Calculated properties

[PET-OMat-S (machine-learned potential)] MgRuIrSn (F-43m), neutral Ru vacancy, 32-atom cell, from the pure elements: formation energy E_f = -0.01 eV
[r²SCAN] Ti2AgAl3 (R-3m, rhombohedral), Sn_Al, 1 out of 12: lattice parameter a = 5.256 angstrom, c lattice constant = 12.41 angstrom, mean dopant-site bond length (CN = 6) = 2.714 angstrom, ΔV/V (per-atom volumes) = 1.844 %
[RS-DDH+SOC] AgAlO2 (Pna21), Ta substituting for Ag, 1 in 8: theoretical largest gap near EF = 1.371 eV, theoretical highest occupied to lowest unoccupied eigenvalue gap = 1.371 eV [expt.: AgAlO2 (Pna21): optical gap = 2.95 eV (at an unstated temperature, on a powder)]
[HISS] BaRhPdSb2 (P4/nmm, tetragonal): average DOS within approximately ±0.2 eV of the Fermi level = 0.386 states/eV per atom